SevenNet-l3i5 (machine-learned potential) gives a (001) slab of Ir2Si (Pnma) (11.5 Å film) a surface energy per unit area of 2.0 J/m².
HSE06 predicts that a neutral In-on-Fe antisite in TaFe4In (F-43m) (24-atom cell, from the pure elements) (remark: doubtful: it includes the strain energy of another functional's geometry) has a formation enthalpy of 1.3 eV.
mBEEF predicts that Cs4Sn3PbBr12 (I4/m) has an electron band mass of 0.20 m_0.
r²SCAN predicts that Sr3Au2In7 (C2/m) has an average DOS within approximately ±0.4 eV of the Fermi level of 0.408 states/eV per atom.
HSE12s predicts that the point defect Pd_Ru (site 1 of 3) in Sc6Ru5Fe (C2/m) (1 in 10) has an average DOS within approximately ±0.4 eV of the Fermi level of 0.423 states/eV per atom, a spin polarization near the Fermi level of -10.64 %, a total spin magnetic moment of the cell of 5.51 Bohr magnetons and a largest local spin magnetic moment μ_spin of 3.449 Bohr magnetons.
r2SCAN+SOC gives the (10-10) surface of VMoSi (P-62m) (23.0 Å film) an average DOS within approximately ±0.2 eV of the Fermi level of 0.560 states/eV per atom.
Experiment gives La2GeI2 (R-3m) a volume of 37.51 Å³/atom (diffraction). rVV10 predicts that La2GeI2 (R-3m) has an atomic volume of 38 A^3/atom.
WC gives Ba2MoWO6 (Fm-3m) (remark: doubtful: it includes the strain energy of another functional's geometry) a mixing energy relative to BaMoO3 and BaWO3 in the Pm-3m structure of -6.459 meV atom⁻¹.
HSE06 predicts that the neutral point defect O_i in Ca2YCu2 (P4/mbm) (30-atom cell, from the pure elements) (remark: doubtful: it includes the strain energy of another functional's geometry) has a formation enthalpy of -5.8 eV.
optPBE-vdW gives the neutral point defect Al_i in Ga2AlAs3 (Cc) (48-atom cell) a calculated largest energy gap near the Fermi level of 0.420 eV and a calculated gap between the highest occupied and lowest unoccupied levels of 0.000 eV.
HSE06 gives the point defect Zr_Sc in Y5Sc4In4 (P-1) (1 in 8) an average DOS within approximately ±0.4 eV of the Fermi level of 0.667 states/eV per atom.
HSE06 predicts that a (110)-oriented slab of Ta4Nb4Mo (about 14 Å thick (on the ordered crystal's own axes), with Ti for the outermost Nb) has a calculated band gap of 0.0 eV.